DFT results

GGA-PBE run on LaNi2As2 (lanthanum nickel arsenide) (P4/nmm, No. 129), -2.4% isotropic strain within the (001) plane finished: a = 4.170 Å, c-axis length = 9.745 Å, calculated density = 7.959 g cm⁻³, mean nearest-neighbour distance = 2.565 Å, distance from nickel to the closest atom in its first coordination shell = 2.395 Å, longest Ni–neighbour distance in the first coordination sphere = 2.440 Å; vs observed: unstrained LaNi2As2 (tetragonal CaBe2Ge2-type, P4/nmm): c = 9.47 Å (diffraction)
GGA-PBEsol run on TiAl3N4 (titanium aluminum nitride) (P-43m, No. 215), 4 GPa finished: a = 4.407 Å, calculated density = 3.587 g cm⁻³, mean nearest-neighbour distance = 1.902 Å, mean distance d_avg of the 4 nearest atoms from the Ti site = 1.947 Å
PBE+D3(BJ) run on CdHgBr2I2 (P-4m2, No. 115), -0.5% strain applied along the [110] axis finished: a = 4.311 Å, c-axis length = 11.84 Å, calculated density = 5.482 g cm⁻³, mean nearest-neighbour distance = 2.741 Å, distance from cadmium to the closest atom in its first coordination shell = 2.803 Å, longest Cd–neighbour distance in the first coordination sphere = 2.803 Å
DFT-LDA run on Mn6PtNiN2 (manganese platinum nickel nitride) (P4/mmm, No. 123), -2.4% isotropic strain within the (001) plane finished: a = 3.576 Å, c-axis length = 7.407 Å, calculated density = 10.72 g cm⁻³, mean nearest-neighbour distance = 1.949 Å, distance from nitrogen to the closest atom in its first coordination shell = 1.788 Å, longest N–neighbour distance in the first coordination sphere = 1.868 Å
GGA-PBE run on intermetallic Y4NiSn8 (Pmm2, No. 25) finished: a = 4.391 Å, b = 4.428 Å, c-axis length = 16.88 Å
GGA-PBEsol run on Zn8S5Se3 (P3m1, No. 156) finished: a = 3.863 Å, c-axis length = 25.29 Å, calculated density = 4.676 g cm⁻³, mean nearest-neighbour distance = 2.342 Å
GGA-PBEsol run on intermetallic Ti3TaAl8 (Imm2, No. 44), +2% isotropic strain within the (010) plane finished: a = 4.008 Å, b = 3.888 Å, c-axis length = 24.68 Å, calculated density = 4.667 g cm⁻³, mean nearest-neighbour distance = 2.731 Å, distance from tantalum to the closest atom in its first coordination shell = 2.737 Å
GGA-PBE run on Hg4GeS6 (Cc, No. 9) finished: a = 12.69 Å, b = 7.347 Å, c-axis length = 12.72 Å, calculated density = 6.359 g cm⁻³, mean nearest-neighbour distance = 2.413 Å, conventional unit-cell parameter β = 109.9 degrees; vs observed: density = 6.92 g/cm³ (low-temperature monoclinic, calculated from lattice parameters, X-ray density)